formula, symmetry, case, functional, remark, result, experiment
Cu₄Ti₃, I4/mmm, under uniaxial strain of -1% in the [001] direction, HISS, -, total magnetic moment per atom 0.09 μB/atom, -
MoNi₅, Cmmm, -, r2SCAN, without LO-TO splitting, highest-frequency Γ mode without LO–TO splitting 271 1/cm, -
Br₄CsK₂Rb, P2/m, -, PET-OMat-S+D3(BJ) (machine-learned potential), -, heat of formation -2.00 eV/atom, -
Cd₂HgMgS₂Se₂, Pm, -, BLYP, -, formation energy referenced to the Pmm2 phases of Cd₃HgS₂Se₂ and Mg₃HgS₂Se₂ 2.960 meV atom⁻¹, -
As₂BaCa, P-6m2, under uniaxial strain of +2% in the [1-100] direction, HSE06, -, calculated bandgap energy 0.53 eV, -
Al₂Cd₂Se₅, P-3m1, -, r2SCAN+D3(BJ), -, lowest zone-centre optic mode frequency (negative when imaginary) 34.88 1/cm, -
ZrMoS3Te, P3m1, at 4 GPa, r2SCAN+D3(BJ), -, lowest zone-centre optic mode frequency (negative when imaginary) 34.90 1/cm, -
MgNi2In, P4/mmm, -, PET-OMat-S (machine-learned potential), -, "stiffness matrix element C44 75.60 GPa; Poisson's ratio from the Hill-averaged bulk and shear moduli 0.345; polycrystalline longitudinal sound velocity 4.656 km/s; speed of sound (shear waves, polycrystal) 2.263 km/s; ΘD (elastic) 308.8 K", -
NiSi2, Fm-3m, -, r2SCAN, -, lowest zone-centre optic mode frequency (negative when imaginary) 318.1 1/cm; λep 0.274; electronic mean free path ℓ at room temperature 13.82 nm, -
TiW₄, I4/m, -, r2SCAN, without LO-TO splitting, highest-frequency Γ mode without LO–TO splitting 296 1/cm, -
Cs2MgI4, I4/mmm, -, LAK, -, heat of formation -1.65 eV/atom, -
NaO₂Rh, R3m, -, revTPSS, -, volume per atom 11.2 Å3/atom, NaO2Rh (R-3m): volume = 10.75 Å³/atom (diffraction)
Se₂Sn₇Te₅, C2/m, shear strain of +4.5% between the [100] and [010] directions, HSE06, -, calculated bandgap energy 0.00 eV, -
Ag₂Ca₂F₂SeTe, P4mm, -, HISS, -, calculated smallest direct gap 2.177 eV, -
Mg3CuO4, Pm-3m, -, mBEEF, -, calculated bandgap energy 0.00 eV, -
Al₃AsInP₂Sb, Amm2, at 6 GPa, HISS+SOC, -, calculated bandgap energy 0.48 eV, -
Hf₄S₆Se₄Sn, P3m1, -, rVV10, -, volume per atom 24.2 Å3/atom, -
In₂Se₅, I4/m, -, PBEsol, -, volume per atom 26.6 Å3/atom, -
Ge₅Se₅SnTe, P3m1, -, TPSS, -, calculated bandgap energy 0.30 eV, -
zincblende magnesium telluride, -, "(001) biaxial strain, ε = +0.8%", PBEsol, without LO-TO splitting, highest-frequency Γ mode without LO–TO splitting 239 1/cm, "unstrained MgTe (phase not stated): zone-centre TO phonon = 235 cm⁻¹ (300 K, Raman spectroscopy)"
AlPdTiZn, F-43m, -, SevenNet-l3i5 (machine-learned potential), -, volume per atom 15.2 Å3/atom, -
Lu₂Se₃ (lutetium(III) selenide), R-3c, -, HSE06, -, volume per atom 27.4 Å3/atom, -
AgCuIr₂, P4/mmm, -, r2SCAN, -, electronic DOS in a window of about ±0.2 eV centered on the Fermi energy 1.452 states/eV per atom; avg. Fermi velocity vF 3.257 10⁵ m/s; unscreened plasma energy averaged over polarisation directions 6.903 eV; in-plane Drude plasma frequency 7.803 eV; ωp ∥ c 4.604 eV; directionally averaged resistivity–mean free path product 5.396 10⁻¹⁶ Ω m², -
LiCu2SbS4, I-42m, -, HSE06, -, bulk modulus B0 52 GPa, -
C₂CaN₂Se₂, C2/c, under uniaxial strain of +1.2% in the [010] direction, PBEsol, without LO-TO splitting, highest-frequency Γ mode without LO–TO splitting 2021 1/cm, -
SrB2C2, I4/mcm, -, PBEsol, -, modulus of rigidity (Hill average) 96.81 GPa; VRH-averaged elastic modulus E 234.2 GPa; stiffness matrix element C11 384.4 GPa; stiffness matrix element C12 196.1 GPa; stiffness matrix element C13 25.39 GPa; stiffness matrix element C33 153.3 GPa, -
Be₂KLiP₂, P-3m1, -, r2SCAN, -, calculated smallest direct gap 2.179 eV, -
K6Zn3O, C2/m, -, PBEsol, -, density ρ 2.143 g cm⁻³; avg. NN distance rNN 2.536 angstrom; lattice constant b 7.688 angstrom; lattice parameter c 6.891 angstrom; β angle of the conventional unit cell 91.47 °; average distance from the Zn site to its first coordination shell 2.441 angstrom, -
Ge₂HfMo₅, P-4m2, -, MACE-MPA-0 (machine-learned potential), without LO-TO splitting, highest-frequency Γ mode without LO–TO splitting 272 1/cm, -
GaInSe₂, C2/c, -, PBEsol+D3, doubtful: it relaxed to a cell whose proportions differ from the given one's by over 8%, heat of formation -0.49 eV/atom, -
AsBrCl₅Cs₂Na, I4mm, -, MACE-MPA-0 (machine-learned potential), -, bulk modulus B0 17 GPa, -
fcc platinum, -, -, HSEsol, -, electronic DOS in a window of about ±0.4 eV centered on the Fermi energy 1.268 states/eV per atom, -